| crystal | symmetry | system | observed | functional | remark | result |
|---|---|---|---|---|---|---|
| NaBiS2 | R-3m | (11-20) surface, 8.1 Å film | - | PBE+D3(BJ) | - | ionization potential 4.5 eV |
| rhombohedral Sb2Se3 | - | - | Sb2Se3 (Pnma): volume = 26.92 Å³/atom (diffraction) | PBE+D3(BJ) | - | volume 26 Å³ per atom |
| Si2CGe(11-20) surface | R3m | film thickness 6.7 Å | - | DFT-PBE | doubtful | density of states within about 0.2 eV of the Fermi level 0.321 states/eV per atom |
| SnSSe | C2/m | - | - | PBE+D3(BJ) | - | lattice constant a 13.48 Å; lattice constant b 3.757 Å; lattice constant c 6.489 Å; β of the conventional cell 117.9 ° |
| Pd | - | (111)-oriented film, thickness of about 13 Å, with substitution of the outermost Pd by Ru | - | DFT-PBE | - | density of states within about 0.2 eV of the Fermi level 1.643 states/eV per atom |
| Ni3In2Bi2(001) surface | C2/m | film thickness 15.4 Å | - | DFT-PBEsol | - | density of states within about 0.2 eV of the Fermi level 0.499 states/eV per atom |
| Ag(110) surface | - | film thickness 5.7 Å | work function = 4.5 eV (single crystal, (110) face) | DFT-PBEsol | - | work function 4.3 eV |
| θ-Al2O3 | C2/m | (001) surface, 10.9 Å film | Al2O3 (phase not stated): electron affinity = 1 eV | SCAN | - | electron affinity 3.5 eV |
| CaLaCu4Ge4(010) surface | C2/m | film thickness 8.4 Å | - | PET-OMAD-S (machine-learned potential) | - | surface energy 1.2 J/m² |
| TiZrSnS6 | - | two-dimensional structure | - | hybrid DFT (HSE06) | - | calculated band gap 1.6 eV |
| TiIrBr6 | C2 | two-dimensional structure, 1 ML | - | DFT (LDA) | - | cleavage energy 0.2 J/m² |
| Ru2Al3 | I4/mmm | neutral Al vacancy (next to 9 Al and 5 Ru), 25-site supercell, μ_Al at the Al-rich limit | - | SevenNet-0 (machine-learned potential) | - | defect formation energy 2.6 eV |